Calculated properties

## Si7C7H9 in Cm
DFT (r2SCAN) results
net magnetic moment: 0.0 μB per atom

## TeO2 in I41/a
DFT-PBEsol results
bulk modulus: 38 GPa
measured: TeO2 (P41212): bulk modulus 46 GPa

## Cu6Ge4Si6P12S in I-43m
r2SCAN+rVV10 results
net magnetic moment: 0.0 μB per atom

## L12 HfAl3 in Pm-3m
DFT (r2SCAN) results
formation energy: -0.4 eV per atom
measured: HfAl3 (I4/mmm): formation enthalpy -148 kJ/mol (powder, 300 K, high-temperature direct drop calorimetry)

## Pt4Sc3InO14 in R-3m
DFT (r2SCAN) results
volume: 11 Å³ per atom

## CsK5B12O20Br2 in Pm
PBE0 results
formation energy: -2.5 eV per atom

## TaNbIr in Cmm2, (0 0 1) facet
DFT (r2SCAN) results
remark: on the second side of (001), next to Nb
barrier to splitting adsorbed CH4 in r2SCAN: 0.46 eV
barrier to splitting gaseous CH4 in r2SCAN: 0.19 eV
transition-state energy for splitting CH4 in r2SCAN: 0.19 eV

## SrRh6As4 in P-6m2
DFT (LDA) results
bulk modulus: 202 GPa

## La12PtBi6Se5 in C2/m
r2SCAN+rVV10 results
remark: the magnetic order is undecided
net magnetic moment: 0.1 μB per atom

## YAgThTe4 in P2_1/m
r2SCAN+D4 results
net magnetic moment: 0.0 μB per atom

## ZrZn3Al2 in P4/mmm
DFT (r2SCAN) results
net magnetic moment: 0.0 μB per atom

## Ag2Ni2AsO6 in C2/m
DFT (r2SCAN) results
remark: the magnetic order is undecided
net magnetic moment: 0.3 μB per atom

## NdAgCl4 in P-1, (0 1 -1) facet
r2SCAN+rVV10 results
surface energy: 0.3 J/m²

## Sr16W7PoO40 in P1
r2SCANh results
theoretical band gap: 3.6 eV

## BeGaB3O7 in P2_1/m
hybrid DFT (HSE06) results
formation energy: -2.4 eV per atom

## V3O in P4_2/mnm
DFT (r2SCAN) results
net magnetic moment: 0.0 μB per atom

## NaTaPd6 in Pmmn
DFT (r2SCAN) results
formation energy: -0.3 eV per atom

## YTiGe in I4/mmm
DFT (r2SCAN) results
formation energy: -0.8 eV per atom

## Mg3Ta4O12F2 in C2/c, (7 1 -1) facet
DFT (r2SCAN) results
surface energy: 1.1 J/m²

## AlSi2C2N in Cmc2_1
DFT (r2SCAN) results
electronic permittivity by r2SCAN: 5.76

## TiMn2Co4Sb3 in I-4m2
DFT (r2SCAN) results
theoretical band gap: 0.0 eV

## KBaRhMoO6 in F-43m
TASK results
theoretical excess of the least direct gap over the band gap in TASK: 0.00 eV

## Ag2MgGeO4 in C2/m
DFT (r2SCAN) results
shear modulus: 48 GPa
Young's modulus: 129 GPa

## PdPtCdPb in Cmcm, (131) surface
DFT (r2SCAN) results
surface energy: 0.9 J/m²

## KSc18Te21 in P-62m
r2SCAN+rVV10 results
net magnetic moment: 0.0 μB per atom

## MgTa2N4 in Fd-3m
HSEsol results
theoretical least direct gap: 1.20 eV
theoretical band gap with spin-orbit coupling: 1.17 eV
density: 8.83 g/cm³
energy above competing phases: 40 meV/atom

## CsNdTe2 in P6_3/mmc, (0001) facet
HSE06, as a correction to r2SCAN+rVV10 results
remark: about 2.3 eV more on a face of like energy; 4f levels left out
ionisation energy by HSE06: 2.10 eV
electron affinity by HSE06: 0.23 eV

## BiMgO(PO4) in P2_1/c, (1 1 1) facet
DFT (r2SCAN) results
surface energy: 0.8 J/m²

## In2P3N7 in Cmc2_1
hybrid DFT (HSE06) results
theoretical band gap: 1.3 eV

## Cu2ScInO4 in P2/m
hybrid DFT (HSE06) results
net magnetic moment: 0.0 μB per atom

## Na2Ti2Ge2O in I4/mmm
DFT (r2SCAN) results
bulk modulus: 60 GPa

## Hf2Pt3In2 in I4/mmm
DFT (r2SCAN) results
density: 14.25 g/cm³
energy above competing phases: 165 meV/atom
cohesive energy: 5.73 eV/atom
states at Fermi level: 0.51 per eV per atom